CMoN2Ta2 (Ama2, #40) was studied in PBEsol, where its volume equals 11.1 Å³/atom.

Within r2SCAN+D3(BJ)-ATM, tetragonal calcium titanium oxide Ca$_3$Ti$_2$O$_7$ (No. 139) is found to have a volume of 11.9 Å³/atom.

Within r2SCAN+rVV10, rhombohedral In$_2$S$_2$Te (No. 160) is found to have a volume of 25.2 Å³/atom.

LuScHfC2 (Imm2) was studied in rev-vdW-DF2, where its volume equals 15.7 Å³/atom.

cubic Rh-Ir compound Rh$_3$Ir (No. 221) (uniaxial [001] strain of +3%) was studied in HSE06, where its volume equals 13.8 Å³/atom.

Within r2SCAN, Sn2SiGe2 (R3m) (at 2 GPa) is found to have a volume of 26.1 Å³/atom.

Within r2SCAN, Ba2SiGeSe6 (C2) is found to have a volume of 29.7 Å³/atom.

hexagonal Hf$_2$GeN (No. 194) was studied in LDA, where its volume equals 14.6 Å³/atom.

Within PBEsol, trigonal zirconium titanium ruthenium nitride ZrTiRuN$_3$ (No. 149) is found to have a volume of 10.3 Å³/atom.

Within HSE06, orthorhombic magnesium titanium oxide MgTi$_2$O$_5$ (No. 63) is found to have a volume of 13.1 Å³/atom. Experimentally, it has a volume of 11.37 Å³/atom (diffraction).

triclinic Te$_2$O$_3$F$_2$ (No. 2) ((001) biaxial strain, ε = +2%) was studied in r2SCAN+D3(BJ), where its volume equals 14.9 Å³/atom.

Within PET-OMAD-S (machine-learned potential), rhombohedral ordered Ga$_{0.25}$Al$_{0.75}$N (No. 160) (under an applied pressure of 4 GPa) is found to have a volume of 10.5 Å³/atom.

monoclinic lithium tantalum niobium oxide LiTa$_2$NbO$_8$ (No. 5) was studied in PBEsol (remark: doubtful: the cell isn't fully relaxed), where its volume equals 11.4 Å³/atom.

tetragonal Hf-Ta-Al compound Hf$_2$TaAl (No. 123) was studied in r2SCAN, where its volume equals 19.3 Å³/atom.

SrAgIn (Imm2) (-1.5% biaxial strain in the (001) plane) was studied in r2SCAN, where its volume equals 27.1 Å³/atom.

monoclinic Li$_3$TaSe$_3$S (No. 8) was studied in HSE06, where its volume equals 24.3 Å³/atom.